Calculated properties

| Compound | Symmetry | Case | Theory | Remark | Mean atomic volume [Å³/atom] | lab value |
|---|---|---|---|---|---|---|
| Ge4Si | No. 139 | - | DFT-HSE06 | - | 18.7 | - |
| Ca2STe | No. 123 | - | DFT-PBEsol | - | 27.0 | - |
| AgGeTaO5 | No. 15 | - | DFT-PBEsol | - | 13.1 | - |
| ZnCu2SiS2Se2 | No. 5 | - | PBEsol+U | - | 18.9 | - |
| Mg3HgSe3Te | No. 156 | biaxially strained by +1.2% in the (11-20) plane | DFT-PBEsol | - | 28.6 | - |
| GaZnSr | No. 44 | - | N12 | - | 22.8 | - |
| AlScYN3 | No. 156 | -2% uniaxial strain parallel to [0001] | PET-OMat-S (machine-learned potential) | - | 11.4 | - |
| Ga4InSb5 | Imm2 | - | r2SCAN0 | - | 29.4 | - |
| In3B2AsSb4 | No. 160 | - | PET-MAD-S 1.6 (machine-learned potential) | - | 26.4 | - |
| Ga3Y4Si | No. 8 | - | DFT (LDA) | - | 21.9 | - |
| Ta3Mo2 | I4/mmm | - | HSEsol | - | 16.5 | - |
| Ni5Sc | No. 216 | - | r2SCAN-L | - | 12.3 | Ni5Sc (P6/mmm): volume 12.34 Å³/atom (diffraction) |
| Cs4FrHBr4 | No. 87 | +1.5% uniaxial strain parallel to [100] | DFT-HSE06 | - | 47.9 | - |
| CaCs2I3Cl | No. 71 | - | DFT-PBEsol | - | 44.4 | - |
| In6As2SeS3 | No. 5 | - | DFT-PBEsol | - | 22.3 | - |
| chalcopyrite CuBSe2 | I-42d | +1% biaxial strain in the (001) plane | r2SCAN+D3(BJ) | - | 16.8 | - |
| Be2Cd2SSe3 | No. 38 | - | PET-MAD-S 1.6 (machine-learned potential) | - | 21.6 | - |
| rock-salt HfC | Fm-3m | - | DFT-r2SCAN | - | 12.5 | - |
| HgW8 | No. 139 | - | HISS | - | 16.2 | - |
| VZr3Ti4Ge4 | No. 121 | - | PET-MAD-S 1.6 (machine-learned potential) | - | 17.7 | - |
| MgZn3Zr4Rh4 | I4mm | -1.6% uniaxial strain along [001] | DFT-r2SCAN | - | 16.6 | - |
| Mo2W4TiTa | No. 115 | - | DFT-PBEsol | - | 15.7 | - |
| HBr phase III | - | under 1.5 GPa pressure | vdW-DF-cx | - | 18.5 | HBr (Cmc21) at ambient pressure: volume 23.36 Å³/atom (diffraction) |
| MgBeGe2As4 | No. 121 | - | DFT-HSE06 | - | 22.0 | - |
| AgCuAu6Sc4 | No. 107 | - | SCAN+rVV10 | - | 17.5 | - |
| MgCaO2 | No. 129 | - | DFT-PBEsol | - | 12.6 | - |
| brookite TiO2 | No. 61 | +1.6% uniaxial strain parallel to [001] | Buckingham (force field) | - | 10.6 | unstrained TiO2 (Pbca): volume 10.72 Å³/atom (diffraction) |
| RuCu2Al | Pmmm | - | DFT-PBEsol | - | 12.4 | - |
| AuCaSi | No. 187 | - | DFT-PBEsol | doubtful: it relaxed to a cell whose proportions differ from the given one's by over 8% | 20.3 | - |
| Pb2SSe | I-42d | - | B3LYP+SOC | - | 39.8 | - |
| ThK2Sb2 | No. 164 | - | HISS+SOC | - | 38.1 | - |
| PtLa2Te | No. 166 | - | optB88-vdW | - | 31.4 | - |